How well do first-principles methods describe Li3Sb (P63/mmc)?

Volume
- calculated, DFT (LDA): 18.3 Å³/atom
- calculated, HSE06+D3: 17.62 Å³/atom
- calculated, PET-OMat-S (machine-learned potential): 19.81 Å³/atom
- measured: 19.88 Å³/atom (diffraction)

Band gap
- calculated, DFT (LDA): 0.34 eV
- calculated, HSE06+D3: 0.73 eV
- calculated, LAK: 0.89 eV
- calculated, DFT (PBE): 0.31 eV
- calculated, PBE+D3: 0.34 eV
- calculated, HSE06@PBE: 0.85 eV
- measured: 1.0 eV (hexagonal, n-type)

Lattice constant a
- calculated, DFT (LDA): 4.565 Å
- measured: 4.71 Å (Na3As type, high-temperature phase)
- measured: 4.701 Å (α, Na3As type, high-temperature modification)
- measured: 4.7 Å (Na3As type)